First-principles data

When OsB2 (Pmmn) is measured, the volume is 9.18 Å³/atom (diffraction). At the optPBE-vdW level, RuB2-type OsB2 shows a mean atomic volume of 9.4 A^3/atom. According to GGA-PBEsol, Al6NiCo5 in #65 has a mean atomic volume of 11.3 A^3/atom.